Calculations on Zr$_2$GeTiO$_8$ (space group I$\bar{4}$) with DD-RSH-CAM yield a theoretical band gap of 6.20 eV. Calculations on pyrite-type RuS2 (space group Pa-3) (at 6 GPa) with DFT-LDA yield an average volume per atom of 13.9 A^3/atom. Measurements on RuS2 (Pa-3) at ambient pressure find a volume of 14.72 Å³/atom (diffraction). Calculations on brownmillerite Sr$_2$In$_2$O$_5$ (+2% uniaxial strain along [001]) with PET-OMAD-S (machine-learned potential) yield an E$_{strain}$ of 2.379 meV/atom and a stress along the uniaxial loading direction (positive for tension) of 2.519 GPa. With PET-OMAD-S (machine-learned potential), we obtain for calcium hexafluorotitanate (space group Fm$\bar{3}$m) an average volume per atom of 17.4 A^3/atom. Experiment gives CaTiF6 (R-3m) a volume of 16.99 Å³/atom (diffraction). Calculations on NaRuPb$_2$O$_6$ (space group R3) with HSE (remark: doubtful: it relaxed to a cell whose proportions differ from the given one's by over 8%) yield a bulk modulus B of 74 GPa. Calculations on CuAuSn (space group I4/mmm) (+1.5% biaxial strain in the (001) plane) with DFT-LDA (remark: doubtful) yield an E$_{strain}$ of 2.379 meV/atom. With rMS-RPBEl, we obtain for indium niobate (space group Pnc2) (+2.4% biaxial strain in the (001) plane) an average volume per atom of 12.8 A^3/atom. Experiment gives unstrained InNbO4 (P2/c) a volume of 11.96 Å³/atom (diffraction). With HSE, we obtain for AgHg2InS4 (space group I-42m) (+3% uniaxial strain along [001]) a theoretical band gap of 0.92 eV.